First-principles data

1. TiCo6Pt5 (No. 65): DFT-r2SCAN (remark: doubtful) density 14.30 g/cm³, mean distance to the nearest neighbour 2.629 Å, lattice constant a 3.792 Å, lattice constant b 11.17 Å, lattice constant c 7.547 Å, mean distance from the Pt site to its 8 nearest neighbours 2.650 Å
2. W4Se5Te3 (No. 156): r2SCAN+D3(BJ) formation energy -0.39 eV per atom
3. C2N2Se (No. 64), under 8 GPa pressure: HSE06+D3(BJ) theoretical band gap 3.91 eV
4. TiCr2 (Fd-3m), at 16 GPa: DFT-PBEsol volume 12.2 Å³ per atom; vs measured: TiCr2 (P63/mmc) at ambient pressure: volume 14.05 Å³/atom (diffraction)
5. AgH4WNS4 (No. 82): TASK median energy of the optical transitions 5.841 eV
6. CoPtRu2Si5 (No. 156): PET-OMat-S (machine-learned potential) volume 14.8 Å³ per atom
7. InBi (P4/nmm), +0.8% biaxial strain in the (110) plane: PET-MAD-S 1.6 (machine-learned potential) (remark: doubtful: it relaxed to a cell whose proportions differ from the given one's by over 8%) volume 32.0 Å³ per atom; vs measured: unstrained InBi (P4/nmm): volume 29.88 Å³/atom (diffraction)
8. Gd2Pd6In (P-3m1): DFT-PBEsol lattice constant a 5.662 Å, lattice constant c 6.003 Å, density 10.64 g/cm³, mean distance to the nearest neighbour 2.671 Å, shortest distance from Gd to its first shell of neighbours 2.942 Å, longest distance from Gd to its first shell of neighbours 3.464 Å
9. CoNi (No. 51), under 5 GPa pressure: PBEsol+DMFT theoretical band gap 0.00 eV
10. In4Al2P3Sb2As (R3), -1.5% biaxial strain in the (10-10) plane: PBEsol0 theoretical band gap 1.08 eV
11. Cu2NiO2 (C2/c), spins up-up-down-down: PBEsol+SOC magnetic moment 0.00 μB per atom
12. Zr3Ti3Pb2 (No. 187): DFT-PBEsol formation energy -0.14 eV per atom
13. YFe2Al2 (No. 139): DFT-r2SCAN formation energy -0.11 eV per atom
14. In2Ti2Al3Sb7 (No. 160): DFT-HSE06 largest spin moment on one atom 1.133 μB
15. Fe3Co2Pd (No. 164): DFT-r2SCAN formation energy -0.09 eV per atom
16. C4H8N10O8 (No. 2): r2SCAN+D3(BJ) (remark: doubtful) electron effective mass 4.39 electron masses
17. WMo2S6, sheet, +4.5% biaxial strain in its plane: TASK electron affinity 4.89 eV
18. Nb7Si (No. 139): MACE-MPA-0 (machine-learned potential) bulk modulus 191 GPa
19. Ba4SiGe3 (No. 8): DFT-HSE06 theoretical band gap 0.00 eV
20. gadolinium ditelluride (No. 129), +2% [001] uniaxial strain, lateral dimensions fixed: DFT-PBEsol magnetic moment 2.30 μB per atom
21. La3ZnN (No. 123): SevenNet-0 (machine-learned potential) elastic constant C44 21.62 GPa, Poisson's ratio (Hill average) 0.357, longitudinal speed of sound in a polycrystal 3.354 km/s, transverse speed of sound in a polycrystal 1.579 km/s, elastic Debye temperature 180.4 K
22. Zr2Ni3 (No. 64): DFT-r2SCAN volume 15.2 Å³ per atom
23. Co2PtNi (Pmma), at 4 GPa: DFT-PBEsol magnetic moment 1.06 μB per atom
24. TaMo6Cr (C2/m), C2/m order: DFT-r2SCAN formation energy 0.01 eV per atom